First-principles data

* K$_4$In$_2$Si$_8$O$_{21}$ (space group P2$_1$/c, No. 14): DFT (r2SCAN) single-crystal elastic constant C44 42.1 GPa, single-crystal elastic constant C55 23.2 GPa, single-crystal elastic constant C66 35.4 GPa, single-crystal elastic constant C15 8.4 GPa, single-crystal elastic constant C25 -1.0 GPa, single-crystal elastic constant C35 17.0 GPa
* ordered AgTe$_{0.5}$Se$_{0.5}$S (space group Cc, No. 9): r2SCAN+rVV10 DOS effective mass m$_d$* of the conduction band 0.56 m_e, conduction band effective density of states N$_c$ at room temperature 1e+19 cm^-3, energy distance from the lowest conduction band to the next 0.50 eV, hole eff. mass 1.6 m_e, DOS effective mass m*$_{DOS}$ (holes) 3.1 m_e, N$_v$ at room temperature 1.4e+20 cm^-3
* Sr10FeRu4O20 (space group I4/m): r2SCAN+U average QTAIM charge of Sr 1.60 e, average QTAIM charge of Fe 1.90 e, average QTAIM charge of Ru 1.89 e, average QTAIM charge of O -1.27 e
* Ti-Au-Zn compound TiAu$_4$Zn$_3$ (space group P4/mmm, No. 123): DFT (r2SCAN) E$_{form}$ -0.3 eV/atom
* Au-Zn-Al compound Au$_8$ZnAl$_2$ (space group P-1, No. 2): DFT (r2SCAN) resistivity–mean free path product along the worst axis 19.2 ×10⁻¹⁶ Ω m²
* C$_3$H$_4$FeO$_5$ (space group Pc, No. 7): r2SCAN+U+rVV10 E$_{form}$ -1.0 eV/atom
* Y-In-Bi compound YIn$_2$Bi (space group P4/mmm, No. 123): r2SCAN+rVV10 unscreened intraband plasma energy 6.78 eV, minimum unscreened plasma energy over polarizations 6.55 eV, lowest plasmon energy 12.54 eV, LSPR quality factor −ε′/ε″ (λ = 633 nm) 0.69, solar absorptance of an opaque sample 26 %, light transmittance τ$_v$ of a 10 nm layer 20 %
* Cs$_2$CrI$_2$Cl$_2$ (space group Cmce, No. 64): r2SCAN+U+rVV10 energy above the convex hull 0.0 meV/atom, crystal density 4.13 g cm⁻³, E$_{form}$ (SOC) -1.629 eV/atom
* Ni$_{15}$Ti$_4$O$_{24}$ (nickel titanium oxide) (space group P-3m1, No. 164): r2SCAN+U single-crystal elastic constant C11 304 GPa, single-crystal elastic constant C12 141 GPa, single-crystal elastic constant C13 139 GPa, single-crystal elastic constant C33 299 GPa, single-crystal elastic constant C44 80.5 GPa, single-crystal elastic constant C14 -3.9 GPa
* barium aluminum silicate (space group C2/c, No. 15): r2SCAN+SOC spin splitting of the valence band 0.00 meV, linear-in-k valence-band spin-splitting parameter 0.00 eV Å, conduction-electron spin splitting 0.00 meV, spin-splitting coefficient α for conduction electrons 0.00 eV Å
* Sc$_3$Se$_2$ (scandium selenide) (space group Pnma, No. 62): DFT (r2SCAN) single-crystal elastic constant C44 74.5 GPa, single-crystal elastic constant C55 51.6 GPa, single-crystal elastic constant C66 68.9 GPa
* LiTlAg$_2$Br$_6$ (lithium thallium silver bromide) (space group R3, No. 146): r2SCAN+rVV10 calculated VBM–CBM gap 0.7 eV
* Na$_2$ScNpTe$_4$ (sodium scandium neptunium telluride) (space group P2/m, No. 10): r2SCAN+rVV10 V$_{zz}$ at the Sc nucleus -0.51 ×10²¹ V/m², Sc quadrupolar asymmetry parameter η$_Q$ 0.63, Sc NQCC (absolute value) 2.71 MHz, highest zero-field quadrupole resonance frequency of the Sc nuclei 0.556 MHz
* HfTiCAs (space group P-6m2): DFT (r2SCAN) ⟨V$_{Bader}$⟩(Hf) 12.3 Å^3, ⟨V$_{Bader}$⟩(Ti) 9.3 Å^3, ⟨V$_{Bader}$⟩(C) 14.6 Å^3, ⟨V$_{Bader}$⟩(As) 22.2 Å^3
* Zr(HPO3)2 (space group P-3): r2SCAN+rVV10 atomic volume 12 Å^3/atom; vs lab value: Zr(HPO3)2 (P-3m1): volume 12.89 Å³/atom (diffraction)
* Zr5AgBi3 (space group P63/mcm): DFT (r2SCAN) imaginary part of the interband dielectric function at 3 eV 12, imaginary part of the interband dielectric function at 5 eV 14
* C15H12CoN6O3 (space group P-1): r2SCAN+rVV10 occupation n_2p per N atom 3.6, occupied N 2p band centre relative to the VBM -4.78 eV, occupation n_1s per H atom 0.5, occupied H 1s band centre relative to the VBM -5.85 eV
* Na$_2$Pa$_2$Te$_5$ (sodium protactinium telluride) (space group Cmce, No. 64): r2SCAN+rVV10 depth of the other spin channel's band edge below the valence band maximum 0.49 eV, width of the fully spin-polarized energy window above the CBM 0.41 eV
* Ba-Sn-Bi compound Ba$_2$Sn$_3$Bi$_4$ (space group P-1, No. 2): r2SCAN+rVV10 reflectance at a wavelength of 450 nm 51 %, reflectance at a wavelength of 550 nm 50 %, reflectance at a wavelength of 633 nm 51 %, reflectance at a wavelength of 650 nm 51 %
* LaBi3Fe4O12 (space group Pm): hybrid DFT (HSE06) largest absolute integrated magnetization in any Fe atomic sphere 3.99 μB
* Y$_2$Ni$_3$AuGe$_4$ (yttrium nickel gold germanide) (space group P-4m2, No. 115): DFT (r2SCAN) occupation n_4s per Ge atom 1.4, centre of gravity of the occupied Ge 4s states with respect to the Fermi energy -9.30 eV, occupation n_4p per Ge atom 3.1, centre of gravity of the occupied Ge 4p states with respect to the Fermi energy -3.67 eV
* V6WMo5 (space group Immm): DFT (r2SCAN) imaginary part of the interband dielectric function at 3 eV 22, imaginary part of the interband dielectric function at 5 eV 17
* CrSeS (space group P6$_3$mc, No. 186): DFT (r2SCAN) Weiss constant θ -1040 K
* Co(PO$_4$)(OH) (space group P-1, No. 2): r2SCAN+U magnetization M 0.0 μB/atom
* K$_2$SrGaBr$_5$ (potassium strontium gallium bromide) (space group Cmc2$_1$, No. 36): r2SCAN+rVV10 average QTAIM charge of K 0.86 e, average QTAIM charge of Sr 1.58 e, average QTAIM charge of Ga 0.64 e, average QTAIM charge of Br -0.79 e
* MnV$_4$S$_8$ (manganese vanadium sulfide) (space group P6$_3$/mmc, No. 194): DFT (r2SCAN) Weiss constant θ -23 K
* TaAgAu4 (space group P4/mmm): DFT (r2SCAN) E$_{form}$ -0.1 eV/atom
* Sc$_2$Ti$_4$Al$_3$C$_3$ (scandium titanium aluminum carbide) (space group C2/c, No. 15): DFT (r2SCAN) Sc 3d projected DOS at the Fermi level (states/eV per Sc atom) 0.49, Ti 3d projected DOS at the Fermi level (states/eV per Ti atom) 0.65, Al 3p projected DOS at the Fermi level (states/eV per Al atom) 0.15, C 2p projected DOS at the Fermi level (states/eV per C atom) 0.058
* Na$_3$IrO$_4$ (sodium iridium oxide) (space group Cmmm, No. 65): DFT (r2SCAN) energy above the convex hull 18 meV/atom, energy of cohesion 4.16 eV/atom, crystal density 5.84 g cm⁻³, E$_{form}$ (SOC) -1.459 eV/atom
* Sc-Pt-Al compound Sc$_2$Pt$_4$Al$_3$ (space group Cmce, No. 64): DFT (r2SCAN) reflectance dip wavelength 430 nm, dip reflectivity R$_{dip}$ 41 %
* Sc-Cu-In compound Sc$_2$Cu$_2$In (space group P4$_2$/mnm, No. 136): DFT (r2SCAN) reflectance at a wavelength of 450 nm 52 %, reflectance at a wavelength of 550 nm 52 %, reflectance at a wavelength of 633 nm 53 %, reflectance at a wavelength of 650 nm 54 %
* Gd(HF)(BF$_4$)$_2$F (space group P2$_1$/m, No. 11): DFT (r2SCAN) V$_{zz}$ at the Gd nucleus 14.6 ×10²¹ V/m², Gd quadrupolar asymmetry parameter η$_Q$ 0.06, Gd NQCC (absolute value) 449 MHz, highest zero-field quadrupole resonance frequency of the Gd nuclei 224 MHz, V$_{zz}$ at the H nucleus 3.16 ×10²¹ V/m², H quadrupolar asymmetry parameter η$_Q$ 0.03